Calculated properties

Crystal	Space group	experiment	Method	Remark	Result
Cs₃MnO₃	P2₁/c	-	r²SCAN+U	-	maximum atomic magnetic moment μ_max 3.14 μB; spontaneous magnetization 0.00 T; energy change from FM to the most stable non-FM ordering -29 meV per magnetic atom
Zr₇Ti₂O₉	P6̄2m	-	r²SCAN+U	-	maximum atomic magnetic moment μ_max 0.80 μB; spontaneous magnetization 0.00 T; absolute spin polarisation at the Fermi level 0.00 %; energy change from FM to the most stable non-FM ordering -95.6 meV per magnetic atom
Sc2Zr3Te6	P-31m	-	r²SCAN+rVV10	the magnetic order is undecided	maximum atomic magnetic moment μ_max 0.25 μB; spontaneous magnetization 0.00 T; absolute spin polarisation at the Fermi level 0.00 %; energy change from FM to the most stable non-FM ordering -3 meV per magnetic atom
Mn₅N₃	I4/mmm	-	r2SCAN meta-GGA	-	maximum atomic magnetic moment μ_max 3.39 μB; spontaneous magnetization 0.00 T; absolute spin polarisation at the Fermi level 0.00 %; energy change from FM to the most stable non-FM ordering -207 meV per magnetic atom
La₂AlI₃	P6̄m2	-	r2SCAN meta-GGA	the magnetic order is undecided	maximum atomic magnetic moment μ_max 0.38 μB; spontaneous magnetization 0.06 T; absolute spin polarisation at the Fermi level 35 %; energy change from FM to the most stable non-FM ordering 0.0 meV per magnetic atom
Mn₂Co₄GeSi	Amm2	-	r2SCAN meta-GGA	-	maximum atomic magnetic moment μ_max 3.20 μB; spontaneous magnetization 1.30 T; absolute spin polarisation at the Fermi level 85 %; energy change from FM to the most stable non-FM ordering 100 meV per magnetic atom
VMn₂Fe	Fm3̄m	-	OFR2	-	maximum atomic magnetic moment μ_max 1.92 μB; spontaneous magnetization 0.94 T; absolute spin polarisation at the Fermi level 58 %
BeTiBO₄	Aea2	-	r²SCAN+U	-	maximum atomic magnetic moment μ_max 0.61 μB; spontaneous magnetization 0.00 T; energy change from FM to the most stable non-FM ordering -110.7 meV per magnetic atom
TlPbBi₂NiNb₃O₁₃	P1	-	r2SCAN meta-GGA	-	maximum atomic magnetic moment μ_max 1.64 μB; spontaneous magnetization 0.00 T; energy change from FM to the most stable non-FM ordering -5 meV per magnetic atom
Ti₂V₃O₁₀	Pmn2₁	-	r²SCAN+U	the magnetic order is undecided	maximum atomic magnetic moment μ_max 0.82 μB; spontaneous magnetization 0.00 T; energy change from FM to the most stable non-FM ordering 0.0 meV per magnetic atom
Fe2O3	Ia-3	ordered moment 4.02 μB (for Fe, 10 K, neutron powder diffraction); Fe2O3 (γ): saturation magnetisation 0.524 T (298 K)	r²SCAN+U	-	maximum atomic magnetic moment μ_max 3.97 μB; spontaneous magnetization 0.00 T; energy change from FM to the most stable non-FM ordering -126 meV per magnetic atom
double perovskite Tl₂NiMnO₆	-	-	r²SCANh	-	maximum atomic magnetic moment μ_max 2.69 μB; spontaneous magnetization 0.54 T; energy change from FM to the most stable non-FM ordering 3 meV per magnetic atom
V₁₂Co₂GaSi	Fm3̄	-	r2SCAN meta-GGA	the magnetic order is undecided	maximum atomic magnetic moment μ_max 0.34 μB; spontaneous magnetization 0.01 T; absolute spin polarisation at the Fermi level 0.00 %; energy change from FM to the most stable non-FM ordering 1 meV per magnetic atom
WRe₃Co	Amm2	-	r2SCAN meta-GGA	-	maximum atomic magnetic moment μ_max 1.05 μB; spontaneous magnetization 0.00 T; absolute spin polarisation at the Fermi level 0.00 %; energy change from FM to the most stable non-FM ordering -17 meV per magnetic atom
Fe₃Co₄	I4/mmm	-	r2SCAN meta-GGA	-	maximum atomic magnetic moment μ_max 3.06 μB; spontaneous magnetization 2.35 T; absolute spin polarisation at the Fermi level 26 %; energy change from FM to the most stable non-FM ordering 93 meV per magnetic atom
Ag2BiNi2V3O12	I41/acd	-	r²SCAN+U	the magnetic order is undecided	maximum atomic magnetic moment μ_max 1.70 μB; spontaneous magnetization 0.00 T; energy change from FM to the most stable non-FM ordering -1 meV per magnetic atom